How well do first-principles methods describe ThNi2Si2 (I4/mmm)?

Density: measured: 8.49 g/cm³ (ThCr2Si2 type, X-ray density, X-ray diffraction) | calculated: DFT-PBEsol 8.7 g/cm³; DFT-r2SCAN 8.54 g/cm³; DFT-PBE 8.43 g/cm³
Lattice constant a: measured: 4.076 Å (diffraction) | calculated: DFT-PBEsol 4.051 Å
Lattice constant c: measured: 9.551 Å (diffraction) | calculated: DFT-PBEsol 9.432 Å
Volume: measured: 15.87 Å³/atom (diffraction) | calculated: PET-OMat-S (machine-learned potential) 15.87 Å³/atom; DFT-PBEsol 15.48 Å³/atom; DFT-r2SCAN 15.77 Å³/atom; DFT-PBE 15.98 Å³/atom